DFT results

| compound | space group | functional | remark | result | experiment |
|---|---|---|---|---|---|
| Cs3LiCe2Se6 | No. 12 | HSE06 | - | calculated minimum direct band gap 2.08 eV; calculated band-gap energy (incl. SOC) 1.92 eV | - |
| C8H19AlCl2N2 | No. 4 | HSE06 | - | calculated minimum direct band gap 5.46 eV; calculated band-gap energy (incl. SOC) 5.38 eV | - |
| CuAlBr3Cl | No. 1 | r2SCAN+rVV10 | - | calculated minimum direct band gap 2.97 eV | CuAlBr3Cl (alloy, P-42c): optical gap = 4.39 eV (diffuse reflectance onset) |
| Gd2SiI2 | No. 164 | HSE06 | - | calculated minimum direct band gap 0.41 eV; calculated band-gap energy (incl. SOC) 0.35 eV | - |
| barium perchlorate (Ba(ClO4)2) | No. 70 | r2SCAN | - | calculated minimum direct band gap 6.71 eV | - |
| MnPt3O8 | No. 166 | HSE06 | - | calculated minimum direct band gap 2.70 eV; calculated band-gap energy (incl. SOC) 2.66 eV | - |
| Ba2CaSeO6 | No. 225 | HSE06 | - | calculated minimum direct band gap 4.26 eV; calculated band-gap energy (incl. SOC) 4.26 eV | - |
| RbHoSnBr6 | No. 149 | HSE06 | 4f levels left out | calculated minimum direct band gap 4.23 eV; calculated band-gap energy (incl. SOC) 3.99 eV; calculated smallest same-k valence-to-conduction gap with SOC 3.99 eV | - |
| KCuFe2Cl8 | No. 147 | HSE06 | - | calculated minimum direct band gap 1.92 eV | - |
| RbCuInBr6 | No. 1 | HSE06 | - | calculated minimum direct band gap 2.15 eV | - |
| PZT 50/50 (Pb2ZrTiO6) | No. 8 | GW (G0W0 from r2SCAN) | - | calculated minimum direct band gap 4.36 eV; QP weight at the VBM 0.77; CBM quasiparticle weight Z 0.78; calculated band-gap energy (incl. SOC) 4.15 eV; calculated smallest same-k valence-to-conduction gap with SOC 4.15 eV | - |
| Y2MgPdO6 | No. 148 | r2SCAN | - | calculated minimum direct band gap 2.34 eV | - |